{"formula": "Lu4Hf3O12", "sg": "R-3", "case": "(0001) surface", "xc": "r2SCAN meta-GGA", "H2O adsorption energy at a metal or metalloid cation site [eV]": -0.94, "CO adsorption energy at a metal or metalloid cation site [eV]": -0.43, "adsorption energy difference (CO minus H2O) at a metal or metalloid cation site [eV]": 0.51}
{"formula": "ordered MgTe0.75S0.25", "sg": "Pmm2, No. 25", "xc": "r2SCAN meta-GGA", "calculated energy gap [eV]": 2.38}
{"formula": "BiSc2O2", "sg": "I4/mmm, No. 139", "xc": "r2SCAN meta-GGA", "mean atomic volume [Å3/atom]": 17.1}
{"formula": "Sr3AlO4F", "sg": "I4/mcm, No. 140", "xc": "an estimate of Ce³⁺'s light (r²SCAN+U ΔSCF and a learned potential's force constants, scaled to measurement)", "estimated photon energy of 5d → 4f emission from trivalent cerium [eV]": 3.20}